Formula  Symmetry  Method  Result  experimental value
FeGa$_3$  P4$_2$/mnm  OFR2  lattice constant a 6.171 Å; lattice constant c 6.479 Å  a = 6.263, c = 6.556 Å (tP16)
rock-salt LaSb  Fm$\bar{3}$m  BEEF-vdW  lattice constant a 6.587 Å  a = 6.49 Å (powder, X-ray diffraction)
CsCl-type ZrRu  -  revPBE+D3  lattice constant a 3.221 Å  a = 3.25 Å (CsCl type)
PrLuSe3  Cmcm  PBE+D3  lattice constant a 4.003 Å; lattice constant b 12.947 Å; lattice constant c 9.907 Å  a = 4.005, b = 12.996, c = 9.865 Å (193 K, diffraction, on the paper's own axes)